Calculated properties

r²SCAN+U and HSE06 gives ZnMnO2 (Pna2_1) an elastic constant (C44) of 30.0 GPa, an elastic constant (C55) of 29.8 GPa and an elastic constant (C66) of 31.7 GPa.
r2SCAN gives Na3P3O6N3H3·H2O (C2) an elastic constant (C46) of -1.4 GPa.
r2SCAN predicts that TaMnIrAl (F-43m) has an elastic constant (C11) of 432 GPa, an elastic constant (C12) of 164 GPa and an elastic constant (C44) of 149 GPa.
r2SCAN gives ordered Sc0.125Ga0.875N (Cm) an elastic constant (C46) of 2.1 GPa.
r²SCAN+rVV10 and r²SCAN gives KP (P2_12_12_1) an elastic constant (C11) of 52.6 GPa, an elastic constant (C12) of 14.1 GPa, an elastic constant (C13) of 16.1 GPa, an elastic constant (C22) of 38.8 GPa, an elastic constant (C23) of 11.2 GPa and an elastic constant (C33) of 38.0 GPa.
r2SCAN predicts that LaSnF7 (P21) has an elastic constant (C11) of 57.8 GPa, an elastic constant (C12) of 31.5 GPa, an elastic constant (C13) of 25.0 GPa, an elastic constant (C22) of 38.8 GPa, an elastic constant (C23) of 14.3 GPa and an elastic constant (C33) of 118 GPa.
r²SCAN+rVV10 and r²SCAN gives Ca2ZnBiSb (Cmc21) an elastic constant (C44) of 16.8 GPa, an elastic constant (C55) of 32.9 GPa and an elastic constant (C66) of 39.5 GPa.
r²SCAN+rVV10 and r²SCAN predicts that BaCuAsS4 (I-4) has an elastic constant (C11) of 60.1 GPa, an elastic constant (C12) of 19.9 GPa, an elastic constant (C13) of 27.7 GPa, an elastic constant (C33) of 34.9 GPa, an elastic constant (C44) of 12.9 GPa and an elastic constant (C66) of 17.1 GPa.
r2SCAN predicts that Zn4V2O9 (P2_1) has an elastic constant (C11) of 156 GPa, an elastic constant (C12) of 83.0 GPa, an elastic constant (C13) of 92.9 GPa, an elastic constant (C22) of 155 GPa, an elastic constant (C23) of 88.3 GPa and an elastic constant (C33) of 180 GPa.
r2SCAN predicts that Ba3Lu4O9 (R32) has an elastic constant (C11) of 210 GPa, an elastic constant (C12) of 85.5 GPa, an elastic constant (C13) of 58.5 GPa, an elastic constant (C33) of 235 GPa, an elastic constant (C44) of 45.3 GPa and an elastic constant (C14) of -6.5 GPa.
r²SCAN+rVV10 and r²SCAN predicts that trigonal Te (P3_121) has an elastic constant (C11) of 33.0 GPa, an elastic constant (C12) of 8.0 GPa, an elastic constant (C13) of 23.1 GPa, an elastic constant (C33) of 71.8 GPa, an elastic constant (C44) of 32.6 GPa and an elastic constant (C14) of 12.5 GPa. Experiment gives it a C11 of 33 GPa (single crystal), a C12 of 8.45 GPa (single crystal), a C13 of 24.9 GPa (trigonal, single crystal, constant electric field), a C33 of 71.7 GPa (trigonal, single crystal, 298 K) and a C44 of 31.3 GPa (single crystal, 295 K, sound velocity).
r2SCAN gives wurtzite-stannite Cu2HgGeS4 an elastic constant (C11) of 117 GPa, an elastic constant (C12) of 59.4 GPa, an elastic constant (C13) of 49.0 GPa, an elastic constant (C22) of 111 GPa, an elastic constant (C23) of 46.2 GPa and an elastic constant (C33) of 146 GPa.
r2SCAN gives ordered Cd0.75Zn0.25S (P-43m) an elastic constant (C11) of 80.1 GPa, an elastic constant (C12) of 56.9 GPa and an elastic constant (C44) of 29.7 GPa.
r2SCAN gives Zr2RuPdBi2 (I-42d) an elastic constant (C11) of 195 GPa, an elastic constant (C12) of 90.6 GPa, an elastic constant (C13) of 90.9 GPa, an elastic constant (C33) of 200 GPa, an elastic constant (C44) of 52.4 GPa and an elastic constant (C66) of 49.5 GPa.
r2SCAN predicts that ordered BeTe0.5Se0.5 (I-42d) has an elastic constant (C11) of 116 GPa, an elastic constant (C12) of 44.4 GPa, an elastic constant (C13) of 44.9 GPa, an elastic constant (C33) of 116 GPa, an elastic constant (C44) of 60.8 GPa and an elastic constant (C66) of 60.4 GPa.
r²SCAN+rVV10 and r²SCAN predicts that Sr2YAlTe5 (Cmc2_1) has an elastic constant (C11) of 79.9 GPa, an elastic constant (C12) of 18.9 GPa, an elastic constant (C13) of 26.4 GPa, an elastic constant (C22) of 48.7 GPa, an elastic constant (C23) of 26.3 GPa and an elastic constant (C33) of 52.9 GPa.
r²SCAN and HSE06 gives EuSnF7 (P2_1) an elastic constant (C46) of 2.9 GPa.
r²SCAN+rVV10 and r²SCAN predicts that Mg3In2S6 (R3) has an elastic constant (C15) of -0.1 GPa.
r²SCAN+U and HSE06 gives Mg2FeNbO6 (R3) an elastic constant (C15) of 1.4 GPa.
r2SCAN predicts that Na3VOS3 (Cmc2_1) has an elastic constant (C44) of 12.3 GPa, an elastic constant (C55) of 15.0 GPa and an elastic constant (C66) of 8.8 GPa.
r²SCAN+U and HSE06 predicts that LiMnFeF6 (P321) has an elastic constant (C11) of 113 GPa, an elastic constant (C12) of 49.8 GPa, an elastic constant (C13) of 54.3 GPa, an elastic constant (C33) of 91.7 GPa, an elastic constant (C44) of 36.5 GPa and an elastic constant (C14) of -8.8 GPa.
r²SCAN+rVV10 and r²SCAN gives AgInTeS (Cc) an elastic constant (C11) of 68.6 GPa, an elastic constant (C12) of 34.9 GPa, an elastic constant (C13) of 44.1 GPa, an elastic constant (C22) of 73.2 GPa, an elastic constant (C23) of 47.3 GPa and an elastic constant (C33) of 60.9 GPa.
r²SCAN+U and HSE06 gives Co5GaS8 (F-43m) an elastic constant (C11) of 162 GPa, an elastic constant (C12) of 86.2 GPa and an elastic constant (C44) of 66.3 GPa.
r2SCAN predicts that Zn3TeS2 (Cc) has an elastic constant (C46) of -11.5 GPa.